crystal  symmetry  case  theory  remark  theoretical smallest direct gap [eV]  experimental value
triclinic RbCdGeAs2  P-1  -3.6% strain along [100], no Poisson relaxation  GGA-PBE  -  0.805  -
zinc-blende CdTe  -  fixed HgTe cell  BLYP  -  0.267  unstrained CdTe (F-43m): band gap = 1.45 eV (298 K)
orthorhombic CaCl2  Pnnm  +1% biaxial strain in the (100) plane  GGA-PBEsol  -  5.396  unstrained CaCl2 (Pnnm): band gap = 10.5 eV (single crystal, XPS and quantum yield)
tetragonal Au8O3S  P-42m  biaxial ε_∥ = +0.8%, (001) plane  HSE06@PBE  -  1.486  -
monoclinic ordered InGa0.5Al0.5S3  Cm  biaxial ε_∥ = +1%, (010) plane  HSE06@PBE  -  2.557  -
orthorhombic FeAsCl  Pmn21  at p = 7.5 GPa  revPBE  -  0.562  -
Li3BaGaTe4  P-43m  on the lattice of Li3SrGaTe4  HSE06  -  2.400  -
Sb2Te3  -  sheet  HSE06@PBE  doubtful  1.294  -
ZnTe  F-43m  +1% biaxial strain in the (001) plane  GW (G0W0 from PBEsol)  -  2.128  unstrained ZnTe (cubic, F-43m): band gap = 2.26 eV (300 K)
wurtzite CdSe  P63mc  biaxial ε_∥ = -0.8%, (11-20) plane  HSE06@PBE  -  1.438  unstrained CdSe (wurtzite, P63mc): band gap = 1.73 eV (at Γ)
Ruddlesden-Popper Sr2TiO4  I4/mmm  -  GW (G0W0 from PBE)  -  4.007  -
hexagonal ordered W0.5Mo0.5Se2  P-6m2  -  HSE06@PBE  -  1.966  W0.5Mo0.5Se2 (alloy, P63/mmc): smallest direct gap = 1.56 eV (optical absorption at room temperature)
WZ InP  -  +1.6% strain along [1-100], no Poisson relaxation  HSE06@PBE  -  1.299  InP (P63mc): band gap = 1.42 eV (nanostructure, 300 K, photoluminescence)
Cs6AuCuO2  P-6m2  -1% biaxial strain in the (0001) plane  GGA-PBEsol  -  1.555  -
orthorhombic Ge2SiN4  Imma  biaxial ε_∥ = -2%, (001) plane  HSE06@PBE  -  3.554  -
LiHNb2O6  R3  at 1.5 GPa  TPSS  -  3.279  -